Computed values

r2SCAN+SOC run on tetragonal ordered YHg₀.₇₅Zn₀.₂₅ (P4/mmm, tetragonal), at 8 GPa finished: volume = 22.4 Å³ per atom
r2SCAN-L run on orthorhombic Al₃NiAu₂Ti₂Hf (Amm2, orthorhombic) finished: volume = 16.4 Å³ per atom
LDA run on tetragonal platinum(II) oxide (P4₂/mmc, tetragonal) finished: volume = 12.4 Å³ per atom [measured: volume = 12.34 Å³/atom (diffraction)]
LDA run on rhombohedral mercury(II) cyanamide (R-3m, rhombohedral) finished: volume = 13.5 Å³ per atom [measured: HgCN2 (P21/c): volume = 15.25 Å³/atom (diffraction)]